Calculated properties

rhombohedral ordered Cd0.75Hg0.25Se in R-3m by r²SCAN → V/N 23 A^3/atom
orthorhombic CoPt3Si8 in Pmmm by MACE-MPA-0 (machine-learned potential) → V/N 16 A^3/atom
hexagonal Sc2SeTe2 in P-6m2, +1% biaxial strain in the (0001) plane by PET-OMAD-S (machine-learned potential) → V/N 30 A^3/atom
cubic HfO6Pb2Sn in Fm-3m by GGA-PBE → V/N 14 A^3/atom
rhombohedral AlGa2GdO6 in R3 by MACE-MPA-0 (machine-learned potential) → V/N 11 A^3/atom
monoclinic AlInO3 in C2/m by SevenNet-l3i5+D3(BJ) (machine-learned potential) → V/N 12 A^3/atom
cubic ordered Mg0.5Cd0.5 in Pm-3m by PBEsol+U → V/N 21 A^3/atom; vs expt.: Mg0.5Cd0.5 (Pmma): volume = 21.31 Å³/atom (diffraction)
monoclinic Ga3Pt4Zn3 in P2/m by GGA-PBE → V/N 17 A^3/atom
vacancy-ordered double perovskite Cl6Cs2Ge by GGA-PBE → V/N 33 A^3/atom; vs expt.: volume = 29.56 Å³/atom (diffraction)
tetragonal ordered PbS0.4Se0.4Te0.2 in I-4m2, at 1 GPa by GGA-PBEsol → V/N 30 A^3/atom
tetragonal Ni3PtSi4 in P4/mmm by GGA-PBEsol → V/N 12 A^3/atom
14H-SiC in P3m1, +3% biaxial strain in the (10-10) plane by GGA-PBEsol → V/N 11 A^3/atom; vs expt.: unstrained SiC (P3m1): volume = 10.35 Å³/atom (diffraction)
In4AlGa3N7P in Pm, +3% biaxial strain in the (001) plane by PET-MAD-S 1.6 (machine-learned potential) → V/N 15 A^3/atom
monoclinic ordered Sn0.4Ge0.6S0.2Se0.8 in Cm, +0.5% biaxial strain in the (001) plane by r²SCAN → V/N 25 A^3/atom
AsSe in P-3m1 by PBEsol+D3 → V/N 22 A^3/atom; vs expt.: AsSe (P21/c): volume = 26.63 Å³/atom (diffraction)
monoclinic ordered Mo0.5W0.5S2 in C2/m, -1% biaxial strain in the (100) plane by MACE-MPA-0+D3(BJ) (machine-learned potential) → V/N 18 A^3/atom